Computed values

| compound | space group | system | method | remark | V/N [Å^3/atom] | lab value |
|---|---|---|---|---|---|---|
| BaAlTe2F | P4/mmm | - | r²SCAN | - | 26.1 | - |
| Mn2IrCo2PdGa2 | P-4m2 | (001) plane strained biaxially by +2.4% | GGA-PBEsol | - | 12.9 | - |
| BiSeCl (bismuth selenochloride) | P2_1/m | - | rev-vdW-DF2 | - | 29.9 | - |
| Li2BeSnSe4 | I-4 | at a pressure of 1 GPa | GGA-PBEsol | - | 22.2 | - |
| Al5PAs4 | R-3m | +1.2% uniaxial strain along [0001] | GGA-PBEsol | - | 17.7 | - |
| Hf3Zr3RuBi2 | P-62m | - | SevenNet-l3i5 (machine-learned potential) | - | 22.5 | - |
| Fe5Al2C3 | R-3m | - | GGA-PBEsol | - | 10.0 | - |
| SnGeO4 | Cmmm | (100) plane strained biaxially by -1.2% | GGA-PBEsol | - | 10.6 | - |
| Hg3STe2 | C2 | C2-type order, 48% pairs of dissimilar atoms | HSE06 | - | 33.1 | - |
| Au6Al | R-3 | at a pressure of 20 GPa | r2SCAN+D3(BJ) | - | 15.4 | - |
| RuNiAl2 | P4/mmm | - | r²SCAN | - | 12.5 | - |
| LiAuSe | Cmcm | - | BEEF-vdW | doubtful: it relaxed to a cell whose proportions differ from the given one's by over 8% | 25.8 | - |
| MgAl2O4 spinel | Fd-3m | -0.75% uniaxial strain along [111] | GGA-PBEsol | - | 9.5 | unstrained MgAl2O4 (Fd-3m): volume = 9.87 Å³/atom (diffraction) |
| SnCu2SbBi2 | Cm | - | GGA-PBEsol | - | 23.9 | - |
| 36H-SiC | P3m1 | -1.5% biaxial strain in the (0001) plane | r²SCAN | - | 10.1 | unstrained SiC (P3m1): volume = 10.33 Å³/atom (diffraction) |
| BiTe | Fm-3m | -1.5% biaxial strain in the (001) plane | PET-OMat-S (machine-learned potential) | - | 33.7 | unstrained BiTe (Fm-3m): volume = 33.85 Å³/atom (diffraction) |
| Cs2NaCoC6N6 | Fm-3m | (001) plane strained biaxially by +3.6% | r²SCAN | - | 21.3 | - |
| L12 PdCu3 | - | [111] axis strained uniaxially by -1% | r²SCAN | - | 12.4 | unstrained PdCu3 (Pm-3m): volume = 12.56 Å³/atom (diffraction) |
| CuNb2Se6 | C2/m | - | r2SCAN+rVV10 | - | 22.1 | - |
| Ti2MoPt | P4/mmm | - | EAM (force field) | - | 16.4 | - |
| Pd3Al | Pm-3m | - | PET-OMAD-S (machine-learned potential) | - | 14.2 | - |
| La12Zn3Al | P4/mmm | - | GGA-PBEsol | - | 28.6 | - |
| ZnGa2GeO6 | R3 | - | LDA | - | 9.6 | - |
| BaV3O8 | C2/m | (001) plane strained biaxially by +1% | GGA-PBEsol | - | 15.1 | - |
| MgCdS2 | Cm | - | GGA-PBEsol | - | 23.6 | - |
| Pb4STe3 | P4/mmm | - | GGA-PBEsol | - | 31.7 | - |
| RuPd5 | C2/m | +0.8% uniaxial strain along [100] | r²SCAN | - | 14.7 | - |
| TiNiCo2 | P4/mmm | - | r²SCAN | doubtful | 11.6 | - |
| GeH2Cl2 | C2/m | - | r2SCAN+rVV10 | - | 21.2 | - |
| CrAs2 (chromium diarsenide) | Pnn2 | - | MACE-MPA-0+D3(BJ) (machine-learned potential) | doubtful: it relaxed to a cell whose proportions differ from the given one's by over 8% | 16.3 | - |
| Sc2PtCu2 | I4/mmm | - | PET-MAD-S 1.6 (machine-learned potential) | - | 16.0 | - |
| C6H14N4O4Te2 | P-1 | at a pressure of 1 GPa | rVV10 | - | 10.7 | - |